{"formula": "In2AlAs3", "sg": "P3m1", "xc": "PBE+D3(BJ)", "volume [Å³ per atom]": 26.7}
{"formula": "In3Ga2AlP6", "sg": "C222", "xc": "DFT-PBEsol", "volume [Å³ per atom]": 22.7}
{"formula": "TiZrMoSi6", "sg": "P2", "xc": "PET-MAD-S 1.6 (machine-learned potential)", "volume [Å³ per atom]": 14.5}
{"formula": "4H-Cu", "sg": "P63/mmc", "xc": "DFT-PBEsol", "volume [Å³ per atom]": 11.4, "experiment": "Cu (Fm-3m): volume 11.83 Å³/atom (diffraction)"}
{"formula": "HfNb2MoN4", "sg": "P2/m", "case": "+1% biaxial strain in the (001) plane", "xc": "DFT-PBEsol", "volume [Å³ per atom]": 10.8}
{"formula": "Al2PSb", "sg": "P-4m2", "xc": "DFT-PBE", "volume [Å³ per atom]": 25.2}
{"formula": "D022 TaAl3", "sg": "I4/mmm", "xc": "DFT-PBEsol", "volume [Å³ per atom]": 15.6, "experiment": "volume 15.75 Å³/atom (293 K, diffraction)"}
{"formula": "In2SeS", "sg": "P3m1", "xc": "PBE+D3(BJ)", "volume [Å³ per atom]": 27.7}
{"formula": "LaIr3", "sg": "R-3m", "xc": "DFT-PBEsol", "volume [Å³ per atom]": 18.1}
{"formula": "AuPbO2", "sg": "P6_3/mmc", "xc": "DFT-PBEsol", "volume [Å³ per atom]": 18.2}
{"formula": "Zn2SO4", "sg": "P2/c", "case": "-1.5% biaxial strain in the (001) plane", "xc": "MACE-MPA-0+D3(BJ) (machine-learned potential)", "volume [Å³ per atom]": 14.1}
{"formula": "AuGaTe2", "sg": "P4/nmm", "xc": "MACE-MPA-0 (machine-learned potential)", "volume [Å³ per atom]": 25.1}